Computed values

Measurements on undoped Sb2SeTe2 (alloy, R-3m) find a band gap of 0.24 eV (300 K, infrared transmission). With HSE06+D3(BJ), we obtain for Cl_{Se} (6-fold site) in Sb2SeTe2 (P-1, triclinic) (1 in every 6 substituted) a calculated widest gap near the Fermi level of 0.284 eV and a calculated gap between filled and empty levels of 0.000 eV.
Calculations on Al_{Zn} in Rb2ZnAsH (P2_1/m, monoclinic) (1 in every 6 substituted) with GW (G0W0 from r²SCAN) yield a calculated widest gap near the Fermi level of 1.451 eV and a calculated gap between filled and empty levels of 1.451 eV.